{"formula": "Ti2O3", "case": "(11-20)-oriented slab, about 8 Å thick, with S for the outermost O", "xc": "LDA", "density of states within about 0.2 eV of the Fermi energy [states/eV per atom]": 0.512}
{"formula": "CaLaCuGa", "sg": "F-43m", "case": "(110) surface, 5.1 Å film", "xc": "PET-MAD-S 1.6 (machine-learned potential)", "specific surface energy [J/m2]": 0.7}
{"formula": "Ti2Pd3", "sg": "Cmcm", "case": "(100) surface plane, 7.0 Å film", "xc": "HSE06", "work function Φ [eV]": 4.7}
{"formula": "Fr2ZnTe2", "sg": "C2/c", "case": "I at the Te position (I_{Te}), 1 in 12", "xc": "r2SCAN", "lattice parameter along the a axis [Å]": 10.86, "b-axis lattice constant [Å]": 15.70, "c-axis lattice parameter [Å]": 7.298, "doped-site bond distance d_avg, averaged over the 2 nearest neighbours [Å]": 3.195, "relative variation of the volume per atom [%]": 2.022}
{"formula": "CoTeI", "sg": "P2_1/m", "case": "isolated sheet, 1 layer", "xc": "HSE06", "calculated direct band gap [eV]": 1.808}
{"formula": "zincblende ZnPo", "xc": "PET-MAD-S 1.6 (machine-learned potential)", "volume per atom [Å³ per atom]": 32, "measured": "volume = 31.39 Å³/atom (diffraction)"}
{"formula": "Ca3Mg4", "sg": "I4/mmm", "xc": "PBEsol", "enthalpy of formation [eV/atom]": -0.1}
{"formula": "beta1-Cu3Al", "sg": "Fm-3m", "case": "Co at the Al position (Co_{Al}), 1 in 8", "xc": "PBEsol", "density of states within about 0.4 eV of the Fermi energy [states/eV per atom]": 0.356, "spin polarisation in the vicinity of the Fermi level [%]": -19.89, "total spin magnetic moment of the cell [μ_B]": 0.872, "largest on-site spin moment [μ_B]": 1.134}
{"formula": "HfZrS4", "sg": "C2/c", "case": "neutral Zr vacancy, 36-atom cell, from the pure elements", "xc": "rVV10", "ΔE_f [eV]": 8.0}
{"formula": "PdAgSn4", "sg": "P4/mmm", "case": "Ge substituting for Sn, 1 in 16", "xc": "PET-OMAD-S (machine-learned potential)", "substitution energy E_sub [eV]": 0.4}
{"formula": "Ir3Ni5Si8", "sg": "Cm", "case": "neutral missing Ni atom (v_{Ni}) (next to 2 Ir, 2 Ni and 6 Si), 32-atom cell", "xc": "r2SCAN", "density of states within about 0.4 eV of the Fermi energy [states/eV per atom]": 0.237}
{"formula": "MgRhZn", "sg": "Pm", "xc": "r²SCAN+SOC", "density of states within about 0.4 eV of the Fermi energy [states/eV per atom]": 0.257}
{"formula": "W3GeSi5", "sg": "I4mm", "case": "(110) surface plane, 4.6 Å film", "xc": "r2SCAN", "work function Φ [eV]": 4.4}
{"formula": "ordered LaIn0.5Ga0.5", "sg": "Fm-3m", "case": "(110) surface plane, 13.5 Å film", "xc": "PBEsol", "specific surface energy [J/m2]": 0.9}
{"formula": "orthorhombic CaTiO3", "sg": "Pnma", "xc": "MACE-MPA-0 (machine-learned potential)", "enthalpy of formation [eV/atom]": -3.3, "measured": "formation enthalpy = -397.4 kcal/mol, or -3.447 eV/atom"}
{"formula": "AuAg4In", "sg": "P3m1", "xc": "PET-OMat-S (machine-learned potential)", "lowest zone-centre optic mode frequency (negative when imaginary) [1/cm]": 32.92}